Simulation summary

At the HSEsol level, tetragonal PtNi8 (I4/mmm) shows a calculated band gap of 0.0 eV.
According to HSE12s+SOC, monoclinic ordered Sn1.25Ge0.75Te (Cm) has a calculated band gap of 0.0 eV.
According to HSE, tetragonal Rh3Ni (I4/mmm) has a calculated band gap of 0.0 eV.
At the HISS level, the (010) surface of NiBi3 (Pnma) (10.2 Å film) shows a calculated band gap of 0.0 eV. When bulk NiBi3 (orthorhombic, Pnma) is measured, the band gap is 0 eV (a metal, no gap).
According to r2SCAN+SOC, the (100) facet of tetragonal CaInAs (P4/nmm) (12.5 Å thin film) has a calculated band gap of 0.0 eV.
At the r2SCAN+rVV10 level, tetragonal BaMg2Sn2 (P4/nmm) shows a calculated band gap of 0.0 eV.
According to HSE, a (10-10) film of Zr6Ga2Al (about 13 Å thick (on the ordered crystal's own axes)) has a calculated band gap of 0.0 eV.
At the HSEsol level, rhombohedral perovskite LaCoO3 shows a calculated band gap of 2.5 eV. Measurements on it find a band gap of 0.3 eV.
According to GGA-PBEsol, Mg12Ag2AlGa (Cmmm) has a calculated band gap of 0.0 eV.
At the r2SCAN+SOC level, the (10-10) surface of YbZnSn (P63mc) (15.9 Å film) shows a calculated band gap of 0.0 eV. Experiment gives bulk YbZnSn (P63mc) a band gap of 0 eV (metallic, no gap).
At the GGA-PBEsol level, orthorhombic ZrTiZnGa (F222) shows a calculated band gap of 0.0 eV.
According to r²SCAN, the (001) facet of orthorhombic Nb6Mo5Rh (Immm) (13.5 Å thin film) has a calculated band gap of 0.0 eV.